Calculated properties

crystal & space group & case & method & remark & result & expt. \\
\hline
dyscrasite (Ag3Sb) & No. 25 & - & DFT-LDA & - & formation energy from the elements 0.09 eV atom⁻¹ & formation enthalpy = 1.13 kJ/mol, or 0.002928 eV/atom (powder, EMF of galvanic cells against temperature) \\
Ga1 In2 (010) surface & No. 69 & 9.5 Å slab & PW91 & doubtful & density of states within about 0.2 eV of the Fermi energy 0.446 states/eV per atom & - \\
Al6 Cu1 Ni5 & No. 65 & - & SevenNet-l3i5 (machine-learned potential) & - & cell volume per atom 12.2 A^3/atom & - \\
AgTiGe & - & (10-10) film, about 12 Å thick (on the ordered crystal's own axes), with Pd for the outermost Ag & r2SCAN meta-GGA & - & computed electronic band gap 0.00 eV & - \\
NbP & P-6m2 & - & WC & - & density of states within about 0.4 eV of the Fermi energy 0.309 states/eV per atom & - \\
Pb4Te3Se & Pm-3m & - & DFT-LDA & doubtful: it includes the strain energy of another functional's geometry & E_mix (ref. PbSe and PbTe, both Fm-3m) 24.42 meV per atom & - \\
Cs1 O8 P2 Sb1 & No. 147 & neutral O-site vacancy (4-fold site), 36-atom host supercell, chemical potentials taken from the elemental phases & r2SCAN meta-GGA & - & defect formation enthalpy ΔHf 4.12 eV & - \\
Al4Se3S & P3m1 & Cd substituting for Al (site 4 of 4), 1 in 16 & DFT-LDA & doubtful: it includes the strain energy of another functional's geometry & energy of substitution 1.57 eV & - \\
C2 Hf1 Si1 & No. 160 & substitutional Nb impurity at the Hf site, +2.25% biaxial strain in the (0001) plane (indexed on the ordered cell), 1 in 7 & DFT-LDA & doubtful & cell spin magnetic moment 0.001 μ_B; maximum local spin moment 0.000 μ_B & - \\
Ga1 In1 P1 Sb1 & No. 160 & - & PBE+D3(BJ) & - & density of states within about 0.2 eV of the Fermi energy 0.152 states/eV per atom; average electron speed at the Fermi level 3.638 10⁵ m/s & - \\
InAl2P2As & Imm2 & (100) surface, 4.0 Å film & DFT (PBEsol) & - & EA 3.77 eV & - \\
Ge1 O4 Si1 (110) surface & No. 109 & 8.7 Å slab & HSE06@PBE & - & ionisation energy 9.80 eV & - \\
In1 N1 Ti1 Zr1 & No. 187 & substitutional Cd impurity at the In site (next to 6 In and 6 Ti), 1 out of 8 & r2SCAN meta-GGA & - & density of states within about 0.4 eV of the Fermi energy 0.447 states/eV per atom & - \\
CoAl & R-3m & - & DFT (PBE) & - & cell volume per atom 12.4 A^3/atom & - \\
Ge1 Ni2 Si1 Ti2 & No. 31 & - & SevenNet-l3i5 (machine-learned potential) & - & Hill-averaged shear modulus GH 60.63 GPa; VRH Young's modulus 161.7 GPa; largest normal-mode wavenumber at the simulation cell's Brillouin-zone center 365.9 cm-1; E_mix (ref. TiNiGe and TiNiSi, both Pnma) 2.645 meV per atom; Poisson's ratio (Hill) 0.333; longitudinal wave velocity of the polycrystalline aggregate 6.170 km/s & - \\
magnesium metagermanate (MgGeO3) & No. 12 & - & rigid-ion Morse (force field) & - & Hill-averaged shear modulus GH 66.73 GPa; VRH Young's modulus 169.7 GPa; Poisson's ratio (Hill) 0.272; longitudinal wave velocity of the polycrystalline aggregate 6.997 km/s; transverse wave speed cT in a polycrystalline solid 3.919 km/s; elastic Debye temperature θD 582.6 K & MgGeO3 (ilmenite structure, R-3): longitudinal speed of sound = 7.97 km/s (polycrystal), transverse speed of sound = 4.21 km/s (polycrystal) \\
BiSb3Se4Te2 & - & sheet & HSEsol & - & computed electronic band gap 1.20 eV & - \\
B4 Cd1 Sn1 & No. 47 & neutral Sn on the Cd site, periodic cell with 24 atoms & r2SCAN meta-GGA & - & average outward displacement of the defect's nearest neighbors 0.023 angstrom; largest displacement of a host atom 0.034 angstrom & - \\
R8 Ge & R-3 & Ga substituting for Ge (site 1 of 2), 1 in 32 & DFT (PBEsol) & - & energy of substitution 0.09 eV & - \\
B1 lithium hydride & - & - & B3LYP & - & computed electronic band gap 4.77 eV & - \\
marcasite-type ruthenium diantimonide (100) surface & No. 58 & 12.0 Å slab & DFT (PBE) & - & specific surface energy 1.60 J/m2 & - \\
C2 Nb1 Ta1 (11-20) surface & No. 187 & 4.6 Å slab & DFT (PBE) & - & specific surface energy 2.50 J/m2 & - \\
CdI2-type stannic selenide & - & - & HSE06@PBE & - & computed electronic band gap 0.92 eV & band gap = 1.2 eV (300 K, optical absorption) \\
B4 Fe2 Mo1 (001) surface & No. 71 & 6.3 Å slab & DFT (PBEsol) & - & work function Φ 4.65 eV & - \\